According to AM05, Nb2Ta2CN3 (space group P-6m2, hexagonal) (biaxial ε∥ = +0.8%, (0001) plane) (remark: doubtful) has a D(E) averaged from about 0.2 eV below to about 0.2 eV above EF of 0.387 states/eV per atom.

At the r²SCAN level, Mg2Cd2Se3Te (space group P3m1) (+3.6% biaxial strain in the (0001) plane) shows a volume per atom of 30.4 A^3/atom.

According to PBE, AlCuO2 (space group R3m, rhombohedral) (under an applied pressure of 1.5 GPa) (remark: doubtful) has a lattice constant c of 16.19 Å.

When unstrained BN (hexagonal, P63/mmc) is measured, the band gap is 6.4 eV (approximate). According to GW (G₀W₀@PBE), wurtzite BN (biaxial ε∥ = +1%, (0001) plane) has a calculated band gap Eg of 6.84 eV.

At the PBE level, AlNi (space group P4/mmm, tetragonal) (using the TiAl cell parameters) (remark: without LO-TO splitting) shows a highest-frequency Γ mode without LO–TO splitting of 101 cm⁻¹.

At the PBEsol level, SnWS2Te2 (space group Imm2, orthorhombic) (biaxial ε∥ = -1%, (100) plane) shows a unit cell dimension a of 7.045 Å, a b lattice parameter of 8.215 Å, a lattice constant c of 11.26 Å, a ρ of 6.339 g/cm3, a mean distance to the closest neighbouring atom of 2.551 Å and a minimum first-shell distance around Sn of 2.617 Å.

At the PBE level, Ga3AlSb4 (space group Amm2) (+1% uniaxial strain along [010]) (remark: doubtful: the gap is so narrow that the bands may be crossed or inverted) shows a calculated band gap Eg of 0.02 eV.

At the r²SCAN level, TaScO4 (space group I4_1/a, tetragonal) (sheared by +3.38% between the [110] and [001] axes) shows an electron band mass of 2.38 m0.

According to LAK, VMg4N4 (space group P-43m, cubic) (biaxial ε∥ = +2.4%, (110) plane) has a D(E) averaged from about 0.2 eV below to about 0.2 eV above EF of 0.227 states/eV per atom, a spin polarization near the Fermi level of 100 % and a largest single-site spin moment (m_max) of 1.104 Bohr magnetons.

At the rev-vdW-DF2 level, Mg3GeO4 (space group Cm, monoclinic) shows an electron band mass of 0.46 m0.

In the lab, unstrained SiO2 (P3221) shows a volume of 12.56 Å³/atom (298 K, diffraction). According to Tersoff (force field), α-quartz SiO2 (biaxial ε∥ = +2.25%, (0001) plane) has a volume per atom of 14.0 A^3/atom.

At the PET-OMat-S (machine-learned potential) level, Sn8AuPd (space group C222, orthorhombic) shows a wavenumber of the lowest-lying optical phonon at the Brillouin zone centre (negative if imaginary) of 33.64 cm⁻¹.